First-principles data

With r²SCAN+rVV10, we obtain for the (041) surface plane of SrZnF4 in No. 36 a specific surface energy of 0.72 J m-2.
Calculations on Ag6Au7 in No. 166 with r²SCAN, with independent particles yield an Im(ñ) of the film at 193 nm of 1.11 and a film refractive index at 193 nm of 1.26.
Calculations on the (001) surface plane of BeZnSn2As4 in No. 121 with r²SCAN+rVV10 yield a specific surface energy of 1.00 J m-2.
With r²SCAN+rVV10, from the Fermi surface, we obtain for Ta2S3 in No. 11 a mean plasma energy ħω_p of 2.36 eV.
Calculations on the (010) surface of Cu2MgSiSeS3 in Cm with r²SCAN+rVV10 yield a specific surface energy of 0.85 J m-2.
Calculations on Ti2SiN in No. 194 with r2SCAN yield a theoretical density of 4.68 g/cc, a ΔE vs. competing phases of 59 meV atom⁻¹, a cohesive energy Ec of 6.01 eV per atom and a N(EF) of 0.33 per eV per atom.
Calculations on ZrMoN2 in Pnma with r2SCAN yield a theoretical density of 8.11 g/cc, a ΔE vs. competing phases of -34 meV atom⁻¹, a cohesive energy Ec of 6.51 eV per atom and a N(EF) of 0.29 per eV per atom.
Calculations on Ag4Bi2O5 in Pnna with r²SCANh yield an E_form of -0.65 eV per atom.
Calculations on Sr2Ca2Sb2O in I4/mmm with r²SCAN+rVV10 yield a r2SCAN-BTE phonon thermal conductivity at 300 K, maximised over all directions of 5.77 W/mK.
With r²SCAN, of the electrons alone, at long wavelengths, we obtain for Ga4Se3S in P63mc a n_max − n_min of 0.352 and a refractive index (RI) of 2.557. Experimentally, Ga4Se3S (alloy, P-6m2) has a refractive index of 2.78 (in the basal plane, 300 K, near-normal reflectance).
Calculations on the (10-1) surface plane of Li2NiO3 in No. 12 (no spin) with r²SCAN+U yield a specific surface energy of 1.22 J m-2.
With r²SCAN+U, we obtain for Ca2Fe7O11 in No. 12 a net magnetic moment μ of 0.00 Bohr magnetons per atom.
With r2SCAN, we obtain for ZnSiAsP in I212121 a shear modulus μ of 54 GPa and an E of 133 GPa.
With r2SCAN, we obtain for Zr3S in No. 86 a ⟨ε2^inter⟩ (λ = 800–2500 nm) of 49.5, a volume-normalized absorption cross-section of a small spherical particle in water, averaged over λ = 700–1350 nm of 4.2 μm² per μm³ and a volume-normalized absorption cross-section of a small spherical particle in water, averaged over λ = 400–700 nm of 13.6 μm² per μm³.
Calculations on TiTaMo in No. 12 with r2SCAN yield a V/N of 16.7 Å³ per atom.
Calculations on half-Heusler LiZnAs in No. 216 with r²SCAN+rVV10 yield a theoretical density of 4.81 g/cc, a ΔE vs. competing phases of -122 meV atom⁻¹ and a cohesive energy Ec of 2.73 eV per atom. Experiment gives LiZnAs (F-43m) a density of 4.58 g/cm³ (zincblende).
With r2SCAN, we obtain for the (01-14) surface plane of Sc3Cu2Ga in No. 164 an E_vac − EF of 3.82 eV.
Calculations on Li2SrBr4 in No. 62 with r²SCAN+rVV10 yield a theoretical density of 4.01 g/cc, a ΔE vs. competing phases of 27 meV atom⁻¹ and a cohesive energy Ec of 3.60 eV per atom.
Calculations on the (102) surface plane of TiPd2Al3 in No. 123 with r2SCAN yield a specific surface energy of 1.67 J m-2.
With r2SCAN, we obtain for ilmenite-type MnTiO3 a net magnetic moment μ of 0.00 Bohr magnetons per atom.
With r2SCAN, we obtain for CaCu5-type SrCu5 in P6/mmm a r2SCAN resistivity of a square wire of width 8 nm at 300 K, including any spin-orbit correction of 13.2 μΩ-cm, a Drude scattering time τ at 300 K of 13.8 fs, a phonon-limited resistivity at 77 K from the Ziman formula (r2SCAN, including any spin-orbit correction) of 1.82 μΩ-cm, a Drude plasma frequency calculated with r2SCAN of 5.86 eV, a temperature coefficient of the phonon-limited resistivity at 300 K (r2SCAN, with any spin-orbit correction) of 0.354 % per K and a resistivity anisotropy ρ_max/ρ_min (r2SCAN, with any spin-orbit correction) of 2.05.
Calculations on the (001) surface plane of Au2TeSe2 in No. 12 with r²SCAN+rVV10 (remark: perhaps lowered by a distortion) yield a specific surface energy of 0.41 J m-2.
Calculations on Y2O2(O2) in C2/m with r2SCAN yield a bulk modulus of 149 GPa.
Calculations on the (001) surface of Li2ZrO3 in C2/m with r2SCAN yield a valence band maximum below the vacuum level of 5.12 eV.